K2Zn3S4 (P2/c): calculated and measured properties

Band gap
- calculated, r²SCAN: 3.24 eV
- experiment: 3.7 eV (powder, diffuse reflectance)